We ran HSE06 hybrid DFT on hexagonal CaNi3Al2 (#191) and found that its elastic stiffness coefficient c44 is 71.46 GPa, its VRH Poisson's ratio is 0.238, its aggregate compressional wave velocity VP is 6.385 km s⁻¹, its speed of sound (shear waves, polycrystal) is 3.742 km s⁻¹ and its Debye temperature ΘD from the average sound velocity is 500.9 K.

When trigonal BaSrCd2Zn2 (#164) is calculated with HSE06 hybrid DFT, the elastic stiffness coefficient c44 is 10.08 GPa, the VRH Poisson's ratio is 0.303, the aggregate compressional wave velocity VP is 2.966 km s⁻¹, the speed of sound (shear waves, polycrystal) is 1.576 km s⁻¹ and the Debye temperature ΘD from the average sound velocity is 168.4 K.

When Sc3HfSn2C2 (P3m1) is calculated with SevenNet-l3i5 (machine-learned potential), the elastic stiffness coefficient c44 is 54.11 GPa, the VRH Poisson's ratio is 0.275, the aggregate compressional wave velocity VP is 5.010 km s⁻¹, the speed of sound (shear waves, polycrystal) is 2.792 km s⁻¹ and the Debye temperature ΘD from the average sound velocity is 351.2 K.

We ran MACE-MPA-0 (machine-learned potential) on tetragonal TiTaZn2 (#123) and found that its elastic stiffness coefficient c44 is 109.3 GPa, its VRH Poisson's ratio is 0.317, its aggregate compressional wave velocity VP is 4.864 km s⁻¹, its speed of sound (shear waves, polycrystal) is 2.516 km s⁻¹ and its Debye temperature ΘD from the average sound velocity is 333.8 K.

When tetragonal Zn2Pt5Cu (#139) is calculated with PET-OMAD-S (machine-learned potential), the elastic stiffness coefficient c44 is 101.0 GPa, the VRH Poisson's ratio is 0.363, the aggregate compressional wave velocity VP is 4.133 km s⁻¹, the speed of sound (shear waves, polycrystal) is 1.916 km s⁻¹ and the Debye temperature ΘD from the average sound velocity is 265.8 K.

We ran SevenNet-l3i5 (machine-learned potential) on tetragonal NaRbK2OI2 (#107) and found that its elastic stiffness coefficient c44 is 0.85 GPa, its VRH Poisson's ratio is 0.380, its aggregate compressional wave velocity VP is 2.466 km s⁻¹, its speed of sound (shear waves, polycrystal) is 1.083 km s⁻¹ and its Debye temperature ΘD from the average sound velocity is 110.8 K.

We ran GAM on hexagonal K2Zn2AsSb (#187) and found that its elastic stiffness coefficient c44 is 9.27 GPa, its VRH Poisson's ratio is 0.225, its aggregate compressional wave velocity VP is 3.462 km s⁻¹, its speed of sound (shear waves, polycrystal) is 2.061 km s⁻¹ and its Debye temperature ΘD from the average sound velocity is 214.3 K.

When rhombohedral Lu2In2S (#166) is calculated with SevenNet-l3i5 (machine-learned potential), the elastic stiffness coefficient c44 is 3.00 GPa, the VRH Poisson's ratio is 0.404, the aggregate compressional wave velocity VP is 2.720 km s⁻¹, the speed of sound (shear waves, polycrystal) is 1.092 km s⁻¹ and the Debye temperature ΘD from the average sound velocity is 127.1 K.

We ran rigid-ion Morse (force field) on trigonal MgZn5O6 (#164) and found that its elastic stiffness coefficient c44 is 106.5 GPa, its VRH Poisson's ratio is 0.251, its aggregate compressional wave velocity VP is 7.034 km s⁻¹, its speed of sound (shear waves, polycrystal) is 4.054 km s⁻¹ and its Debye temperature ΘD from the average sound velocity is 641.3 K.

We ran PET-MAD-S 1.6 (machine-learned potential) on hexagonal Mo4AlSiN2 (#187) (remark: doubtful: the cell is unstable against strain in DFT) and found that its elastic stiffness coefficient c44 is 127.7 GPa, its VRH Poisson's ratio is 0.249, its aggregate compressional wave velocity VP is 6.988 km s⁻¹, its speed of sound (shear waves, polycrystal) is 4.037 km s⁻¹ and its Debye temperature ΘD from the average sound velocity is 577.0 K.

When rhombohedral RuCuAl4 (#166) is calculated with PET-MAD-S 1.6 (machine-learned potential), the elastic stiffness coefficient c44 is 39.07 GPa, the VRH Poisson's ratio is 0.333, the aggregate compressional wave velocity VP is 6.080 km s⁻¹, the speed of sound (shear waves, polycrystal) is 3.045 km s⁻¹ and the Debye temperature ΘD from the average sound velocity is 400.6 K.

We ran PET-OMAD-S (machine-learned potential) on tetragonal Zr2Ti2BiSb (#107) and found that its elastic stiffness coefficient c44 is 31.85 GPa, its VRH Poisson's ratio is 0.342, its aggregate compressional wave velocity VP is 4.401 km s⁻¹, its speed of sound (shear waves, polycrystal) is 2.158 km s⁻¹ and its Debye temperature ΘD from the average sound velocity is 263.5 K.

When tetragonal Rh2NiZn4 (#139) is calculated with SevenNet-0 (machine-learned potential), the elastic stiffness coefficient c44 is 65.16 GPa, the VRH Poisson's ratio is 0.369, the aggregate compressional wave velocity VP is 4.664 km s⁻¹, the speed of sound (shear waves, polycrystal) is 2.125 km s⁻¹ and the Debye temperature ΘD from the average sound velocity is 289.9 K.

We ran PET-MAD-S 1.6 (machine-learned potential) on Al5P4Sb (I-4) and found that its elastic stiffness coefficient c44 is 55.77 GPa, its highest phonon frequency at q = 0 for the cell used in the calculation is 418.8 cm⁻¹, its VRH Poisson's ratio is 0.249, its hardness (Vickers, empirical estimate) is 6.441 GPa, its aggregate compressional wave velocity VP is 6.684 km s⁻¹ and its speed of sound (shear waves, polycrystal) is 3.862 km s⁻¹.

When tetragonal In2Al2PBi3 (#115) is calculated with PET-OMAD-S (machine-learned potential), the elastic stiffness coefficient c44 is 27.29 GPa, the VRH Poisson's ratio is 0.295, the aggregate compressional wave velocity VP is 3.374 km s⁻¹, the speed of sound (shear waves, polycrystal) is 1.820 km s⁻¹ and the Debye temperature ΘD from the average sound velocity is 191.5 K.

When tetragonal Ba5Sb2OTe (#123) is calculated with MACE-MPA-0 (machine-learned potential), the elastic stiffness coefficient c44 is 13.21 GPa, the VRH Poisson's ratio is 0.265, the aggregate compressional wave velocity VP is 3.329 km s⁻¹, the speed of sound (shear waves, polycrystal) is 1.882 km s⁻¹ and the Debye temperature ΘD from the average sound velocity is 183.1 K.

We ran SevenNet-l3i5 (machine-learned potential) on trigonal HfNbGaC (#164) and found that its elastic stiffness coefficient c44 is 79.92 GPa, its VRH Poisson's ratio is 0.317, its aggregate compressional wave velocity VP is 5.090 km s⁻¹, its speed of sound (shear waves, polycrystal) is 2.636 km s⁻¹ and its Debye temperature ΘD from the average sound velocity is 352.1 K.

When cubic CoZnSb (#216) is calculated with HSE06 hybrid DFT, the elastic stiffness coefficient c44 is 44.04 GPa, the VRH Poisson's ratio is 0.339, the aggregate compressional wave velocity VP is 4.653 km s⁻¹, the speed of sound (shear waves, polycrystal) is 2.296 km s⁻¹ and the Debye temperature ΘD from the average sound velocity is 301.1 K.

When rhombohedral CaLaSbTe (#160) is calculated with PET-OMAD-S (machine-learned potential), the elastic stiffness coefficient c44 is 31.16 GPa, the VRH Poisson's ratio is 0.309, the aggregate compressional wave velocity VP is 3.458 km s⁻¹, the speed of sound (shear waves, polycrystal) is 1.818 km s⁻¹ and the Debye temperature ΘD from the average sound velocity is 188.8 K.

When Ta2W3Mo2 (R-3m) is calculated with EAM (force field), the elastic stiffness coefficient c44 is 112.5 GPa, the VRH Poisson's ratio is 0.303, the aggregate compressional wave velocity VP is 5.070 km s⁻¹, the speed of sound (shear waves, polycrystal) is 2.697 km s⁻¹ and the Debye temperature ΘD from the average sound velocity is 353.5 K.

When tetragonal TlHCl (#139) is calculated with WC, the elastic stiffness coefficient c44 is -0.39 GPa.

We ran HSE06 hybrid DFT on cubic TiNiZnIn (#216) and found that its elastic stiffness coefficient c44 is 73.29 GPa, its VRH Poisson's ratio is 0.346, its aggregate compressional wave velocity VP is 4.899 km s⁻¹, its speed of sound (shear waves, polycrystal) is 2.376 km s⁻¹ and its Debye temperature ΘD from the average sound velocity is 321.6 K.

When In3Al2N4As (R3m) is calculated with PET-OMat-S (machine-learned potential), the elastic stiffness coefficient c44 is 38.25 GPa, the VRH Poisson's ratio is 0.318, the hardness (Vickers, empirical estimate) is 6.794 GPa, the aggregate compressional wave velocity VP is 5.551 km s⁻¹, the speed of sound (shear waves, polycrystal) is 2.867 km s⁻¹ and the Debye temperature ΘD from the average sound velocity is 378.8 K.

In the lab, AgGaSe2 (I-42d) shows a C44 of 21.2 GPa (inelastic neutron scattering) and a Debye temperature of 156 K (chalcopyrite). We ran r2SCAN meta-GGA on chalcopyrite silver gallium selenide and found that its elastic stiffness coefficient c44 is 21.01 GPa, its highest phonon frequency at q = 0 for the cell used in the calculation is 240.9 cm⁻¹, its VRH Poisson's ratio is 0.362, its aggregate compressional wave velocity VP is 3.819 km s⁻¹, its speed of sound (shear waves, polycrystal) is 1.775 km s⁻¹ and its Debye temperature ΘD from the average sound velocity is 203.8 K.